First-principles data

HfZr2VO8 (Amm2, orthorhombic) was studied in HSE, where its largest spin moment on one atom equals 1.019 μB.

MgHgTe10 (C2/m) was studied in GGA-PBE, where its density of states within about 0.4 eV of the Fermi level equals 0.328 states/eV per atom.

Within GGA-PBEsol, w-boron nitride ((0001)-plane biaxial strain: +1.5%) is found to have a volume of 6.1 Å³ per atom. In the lab, unstrained BN (F-43m) shows a volume of 5.91 Å³/atom (diffraction).

Within MACE-MPA-0 (machine-learned potential), NbMo (R-3m) (remark: without LO-TO splitting) is found to have a highest zone-center phonon of 239 cm⁻¹.

NiAg3 (Pm-3m) was studied in GGA-PBE, where its volume equals 16.1 Å³ per atom.

Within GGA-PBE, Dy2Co12P7 (P-6) is found to have a lattice constant a of 9.002 Å and a lattice constant c of 3.582 Å.

ordered Sn0.75Si0.25O2 (P2/m, monoclinic) was studied in r²SCAN, where its lattice constant a equals 4.597 Å, its lattice constant b equals 3.093 Å, its lattice constant c equals 9.292 Å, its density equals 6.438 g/cm³, its mean distance to the nearest neighbour equals 1.939 Å and its β of the conventional cell equals 91.13 °.

Within r²SCAN, NiCuAl (Imm2, orthorhombic) is found to have a density of states within about 0.2 eV of the Fermi level of 0.452 states/eV per atom and a mean Fermi velocity of 6.426 10⁵ m/s.

BaSr2TiMoO8 (R3m, rhombohedral) was studied in GGA-PBEsol, where its volume equals 15.4 Å³ per atom.

ZrNiSn (zirconium nickel tin) (F-43m, cubic) (fixed ZrPtSn cell) was studied in GGA-PBE, where its largest spin moment on one atom equals 0.000 μB, its Poisson's ratio (Hill average) equals 0.200, its longitudinal speed of sound in a polycrystal equals 4.381 km/s, its transverse speed of sound in a polycrystal equals 2.683 km/s and its elastic Debye temperature equals 314.4 K. In the lab, unstrained ZrNiSn (F-43m) shows a Debye temperature of 398 K (from elastic constants, speeds of sound). In the lab, unstrained ZrNiSn (half-Heusler, F-43m) shows a Poisson's ratio of 0.262 (polycrystal, PECS sintered).

BiScO3 (bismuth scandate) (R3c, rhombohedral) was studied in GGA-PBEsol, where its calculated smallest direct gap equals 3.141 eV.

A sheet of W2Te3S (-1.5% biaxial strain in its plane) was studied in HSE, where its calculated smallest direct gap equals 1.838 eV.

Within GGA-PBE, Na2MoO4 (sodium molybdate) (Fd-3m, cubic) ((111)-plane biaxial strain: +1.5%) is found to have a lowest optical phonon at the zone centre (negative if imaginary) of 103.4 cm⁻¹, a mean electronic relative permittivity of 2.838, a long-wavelength refractive index (mean over directions) of 1.685 and a birefringence (extraordinary less ordinary index) of 0.000. As measured, unstrained Na2MoO4 (Fd-3m) has a refractive index of 1.714.

RuPtCu2Al8 (C222, orthorhombic) (-2.25% biaxial strain in (001), no Poisson relaxation) was studied in GGA-PBEsol, where its calculated band gap equals 0.00 eV.

Within r²SCAN, WC-type vanadium nitride (remark: doubtful) is found to have a density of states within about 0.2 eV of the Fermi level of 0.119 states/eV per atom.

TaNb4VN6 (P4/mmm) (at 5 GPa) was studied in GGA-PBEsol, where its lattice constant a equals 3.054 Å, its lattice constant c equals 12.96 Å, its density equals 9.444 g/cm³, its mean distance to the nearest neighbour equals 2.115 Å, its shortest distance from Nb to its first shell of neighbours equals 2.096 Å and its longest distance from Nb to its first shell of neighbours equals 2.259 Å.